Computed values

CsKFeGeTe4 (I222) | r2SCAN+rVV10 | net magnetization 0.50 μB/atom
triclinic Ag2Hg2P2Se3S5 (No. 1) | DFT-PBEsol | incompressibility 36 GPa
monoclinic NbTi3Si2Ge2 (No. 6) | DFT-PBEsol | density of electronic states g(E) within roughly 0.2 eV on either side of the Fermi level 0.544 states/eV per atom | G_VRH 82.31 GPa | Hill-averaged Young's modulus 209.9 GPa | Hill-averaged Poisson ratio 0.275 | aggregate compressional wave velocity V_P 6.665 km s⁻¹ | S-wave velocity of the polycrystalline material 3.713 km s⁻¹
hexagonal Sr3As2P (No. 189) | DFT-PBEsol | V/N 29.0 Å³/atom
tetragonal CoPd3 (No. 123), -2% equibiaxial strain in (001) | CHGNet 0.3.0 (machine-learned potential) | V/N 14.3 Å³/atom
trigonal Mg6Ir2Au (No. 164) | DFT-HSE06 (remark: without LO-TO splitting) | highest phonon wavenumber at q = 0 (without LO–TO splitting) 338 cm⁻¹
BaSrAu4Ag2Zn4 (C2/m) | DFT-PBEsol | lowest ω_opt(Γ) (< 0 if imaginary) 39.30 cm⁻¹
hexagonal ZrTaB4 (No. 191), superlattice with 2/2 periodicity | GAM | density of electronic states g(E) within roughly 0.4 eV on either side of the Fermi level 0.170 states/eV per atom
tetragonal BaCuSn3 (No. 107) | DFT (LDA) (remark: doubtful: it includes the strain energy of another functional's geometry) | E_form -0.44 eV per atom
rhombohedral Ta2W4Nb (No. 166) | PET-MAD-S 1.6 (machine-learned potential) | V/N 16.8 Å³/atom
tetragonal FeMn4Ge3 (No. 123) | PET-OMat-S (machine-learned potential) | E_form 0.02 eV per atom
rhombohedral ZrV2C2 (No. 166), constrained to the TaV2C2 lattice | DFT-r2SCAN | lowest ω_opt(Γ) (< 0 if imaginary) 150.0 cm⁻¹
rhombohedral CsIO3 (No. 160) | optPBE-vdW | V/N 21.1 Å³/atom; vs lab value: volume 20.37 Å³/atom (296 K, diffraction)
rhombohedral Sb2Se2Te (No. 166) | r2SCAN+rVV10 | E_form -0.19 eV per atom
rhombohedral Ba2SrV2O8 (No. 166) | WC (remark: doubtful: it includes the strain energy of another functional's geometry) | E_form -2.88 eV per atom
Ta2TiMo3 (P4/mmm) | DFT-PBEsol | incompressibility 223 GPa
MgPbSn4Se6 (P2/m), +1.2% shear strain between [001] and [010] | DFT-r2SCAN | strain energy 0.471 meV/atom | shear stress 0.470 GPa
trigonal NaGeP (No. 156) | DFT-r2SCAN | E_form -0.35 eV per atom
stannite-type Cu2CoSiS4 | DFT-HSE06 (remark: not the ground state) | E_form -0.70 eV per atom
orthorhombic AgPt3Cu2Al2 (No. 69) | DFT-r2SCAN | calculated VBM–CBM gap 0.00 eV
YHfIn2 (P4/mmm) | DFT (LDA) | density of electronic states g(E) within roughly 0.2 eV on either side of the Fermi level 0.773 states/eV per atom | average band velocity magnitude at E_F 3.630 10⁵ m/s
La4Cu2AuGe (Pmm2) | DFT-PBEsol | density of electronic states g(E) within roughly 0.4 eV on either side of the Fermi level 1.063 states/eV per atom | frequency of the highest optical mode at Γ in the computed cell 169.1 cm⁻¹ | alloy formation enthalpy from the Pmm2 parent compounds La4Au3Ge and La4Cu3Ge 2.125 meV/atom
CaP2O6 (C2/m) | DFT-PBEsol | calculated VBM–CBM gap 5.14 eV
tetragonal V2NiSi2 (No. 127) | DFT-r2SCAN | density of electronic states g(E) within roughly 0.2 eV on either side of the Fermi level 0.847 states/eV per atom